formula & space group & system & method & remark & result & observed \\
\hline
tetragonal Ba$_2$MgTe$_2$I$_2$ & I4/mmm & - & r²SCAN & without LO-TO splitting & maximum zone-center phonon frequency (no LO-TO splitting) 249 1/cm & - \\
tetragonal PbSnS$_2$ & P4/mmm & - & r²SCAN & - & V/N 25.7 Å³ per atom & - \\
rhombohedral ScFeB$_2$O$_6$ & R$\bar{3}$ & - & r²SCAN & not the ground state & electron effective mass 3.25 m_e & - \\
Al2S2Te & I41md & - & LDA & - & ΔH$_f$ -0.93 eV per atom & - \\
tetragonal Tl$_2$TaSI$_5$ & I4mm & - & PBEsol & - & V/N 35.5 Å³ per atom & - \\
cubic CoCu & Pm$\bar{3}$m & - & HSE06 & - & calculated electronic band gap 0.00 eV & - \\
tetragonal Sr$_2$Cu$_2$CoO$_2$S$_2$ & I4/mmm & - & optB88-vdW & - & V/N 15.6 Å³ per atom & volume 15.68 Å³/atom (diffraction) \\
tetragonal BeGaAlSe$_4$ & I$\bar{4}$ & -1.6% isotropic strain within the (001) plane & r²SCAN & without LO-TO splitting & maximum zone-center phonon frequency (no LO-TO splitting) 479 1/cm & - \\
monoclinic Na$_2$CdSiSeTe$_3$ & Cm & - & r²SCAN & - & V/N 31.2 Å³ per atom & - \\
rhombohedral Sb$_6$GaP$_4$As$_3$ & R3m & fixed In$_6$GaP$_4$As$_3$ cell & r²SCAN & - & average nearest-neighbor distance 2.659 Å; mean bond length between the Sb site and its 4 nearest neighbours 2.732 Å & - \\
rhombohedral BaAg$_4$Sb$_2$ & R$\bar{3}$m & - & OFR2 & - & ΔH$_f$ -0.36 eV per atom & - \\
C2INO & P-1 & at 4 GPa & r2SCAN0 & - & calculated electronic band gap 3.16 eV & - \\
Ni3SnN & Pm-3m & +1.5% biaxial strain in the (111) plane & HISS & without LO-TO splitting & maximum zone-center phonon frequency (no LO-TO splitting) 566 1/cm & - \\
tetragonal RuIrAu$_2$ & I$\bar{4}$m2 & - & r²SCAN & - & crystallographic density D$_x$ 18.41 g cm⁻³; average nearest-neighbor distance 2.798 Å; unit-cell parameter a 3.957 Å; length of lattice vector c 7.915 Å; mean bond length between the Ir site and its 12 nearest neighbours 2.798 Å & - \\
BaSrMg4In2Ga2 & Amm2 & - & HSE06 & - & V/N 27.2 Å³ per atom & - \\
zincblende AlP & F$\bar{4}$3m & -2.4% isotropic strain within the (111) plane & HSE06 & - & calculated electronic band gap 2.12 eV & unstrained AlP (F-43m): band gap 2.45 eV (300 K, indirect absorption edge) \\